First-principles data

IrPd2NiGe2 [P-4m2], (001) surface, 6.4 Å film by GGA-PBE => surface energy σ 1.16 J/m²
Li₂CaAg₃ [P3̄m1, #164] by PET-OMat-S (machine-learned potential) => ΔHf -0.24 eV/atom
rocksalt TlBr [Fm3̄m, #225], (001) face, thickness t = 10.2 Å by GGA-PBE => mean distance to the closest neighbouring atom 3.306 Å, height difference between the highest and lowest nuclei in the film 6.634 Å, shortest nearest-neighbor distance 3.295 Å
InGaSe2 [P63mc], sheet, 1 layer by DFT-LDA (remark: doubtful) => ionization potential 5.94 eV
Cd₄Se₃S [Pm3̄m, #221] by r²SCAN => D(E) averaged from about 0.4 eV below to about 0.4 eV above EF 0.072 states/eV per atom
SrSnP, (100)-oriented film, ~9 Å thick, indexed on the ordered crystal's axes, outermost Sn replaced by Ga by GGA-PBEsol => electron work function 3.20 eV
LaY2LuO6 [P3m1], Sn substituting for Lu, 1 in 4 by DFT-LDA (remark: doubtful) => total magnetic moment per cell 0.269 Bohr magnetons, highest spin moment of any atom 0.084 Bohr magnetons
InAl₃AsPSb₂ [Pmm2, #25] by GGA-PBE => hole effective mass mh* harmonically averaged over directions 0.151 m_0, VRH shear modulus G 31.42 GPa, isotropic Young's modulus in the Voigt–Reuss–Hill (VRH) scheme 79.30 GPa, frequency of the highest optical mode at Γ in the computed cell 371.8 cm^-1, E_mix (ref. InAl₃As₂Sb₂ and InAl₃P₂Sb₂, both Pmm2) 0.174 meV per atom, Poisson's ratio (Voigt–Reuss–Hill average) 0.262
In₂NAs [R3m, #160], neutral In vacancy (V_In) (3-fold site), (0001) biaxial strain ε = -2% (indexed on the ordered crystal's axes), 28 atoms per cell, elemental reference states by PET-OMat-S (machine-learned potential) => energy of formation 2.19 eV
3R-MoS₂, 2D slab, 2-layer stack by CHGNet 0.3.0+D3(BJ) (machine-learned potential) => energy of cleavage 0.47 J/m²
Sr₂CaMgF₈ [I4/mmm, #139] by DFT-LDA => effective mass of electrons 0.56 m_0
Sc₃AlN₄ [R3̄m, #166] by r²SCAN => calculated direct band gap 1.937 eV
TaNbAsP [Imm2], neutral Ta-on-Nb antisite, 36-atom cell by GGA-PBE => mean outward NN displacement Δr around the defect 0.000 Å, maximum atomic displacement in the host lattice 0.004 Å
Al₅BN₄P₂ [P3m1, #156], neutral Al vacancy (V_Al) (site 3 of 5), 36-atom host supercell by GGA-PBE => D(E) averaged from about 0.4 eV below to about 0.4 eV above EF 0.101 states/eV per atom
hexagonal WC, Bi on the W site (Bi_W), 1 of 18 replaced by GGA-PBEsol => a-axis lattice constant 2.921 Å, cell length c 2.848 Å, mean dopant-site bond length (CN = 6) 2.370 Å, per-atom volume change ΔV/V0 2.257 %
AgBiPI [R3m, #160], (112̄0) face, thickness t = 6.1 Å by GGA-PBEsol => mean distance to the closest neighbouring atom 2.619 Å, height difference between the highest and lowest nuclei in the film 4.933 Å, shortest nearest-neighbor distance 2.292 Å
ZrScAgHg₅ [Amm2, #38] by GGA-PBEsol => V/N 20.1 A^3/atom
K4NaCl5 [C2/m], (100) surface, 6.4 Å film by GGA-PBE => surface energy σ 0.42 J/m²
WMoSe₂Te₂ [P3m1, #156] by HSEsol => calculated largest spacing between adjacent energy levels near the Fermi level 0.951 eV, calculated E_LUMO − E_HOMO 0.951 eV
MgPb₄SnSe₅S [Pm, #6] by GGA-PBE => mean nearest-neighbour (NN) distance of sulfur for a coordination number of 6 2.959 Å, mean nearest-neighbour (NN) distance of selenium for a coordination number of 6 3.055 Å
YScInN₃ [I4mm, #107] by GGA-PBEsol => calculated band-gap energy 0.57 eV
GeSiN2O [P21], (100) surface, 14.5 Å film by GGA-PBE => calculated direct band gap 3.008 eV
Pt2Si [I4/mmm] by r²SCAN (remark: doubtful: it includes the strain energy of another functional's geometry) => ΔHf -0.74 eV/atom; vs experimental value: formation enthalpy = -190 kJ/mol (298.15 K, calorimetry)
MgZnGeO₄ [Imma, #74], Au on the Zn site (Au_Zn), 1 of 4 replaced by SCAN (remark: doubtful: it includes the strain energy of another functional's geometry) => substitution energy 5.40 eV